First-principles data

At the r2SCAN+D3(BJ) level, F substituting for O (1-fold site) in BaH5O3Br [P4/nmm] (1 in 12) shows an average nearest-neighbor distance at the doped site of 1.667 angstrom and a volumetric strain based on volume per atom of 7.732 %. According to PBEsol+SOC, UAsS [I4/mmm, #139] (remark: doubtful) has a net magnetic moment μ of 0.49 μB/atom. In the lab, UAsS (P4/nmm) shows a saturation moment per atom of 0.39 μB (4.2 K, spontaneous moment from easy-axis magnetisation). According to r²SCAN, the Ge_Al defect in Sc9ZrAl2 [P4/mmm, #123] (1/4 substitution) has a density of electronic states g(E) within roughly 0.4 eV on either side of the Fermi level of 1.279 states/eV per atom. According to r²SCAN, the (110) surface of TiAuZn2 [F-43m] (4.4 Å film) has a workfunction of 4.39 eV.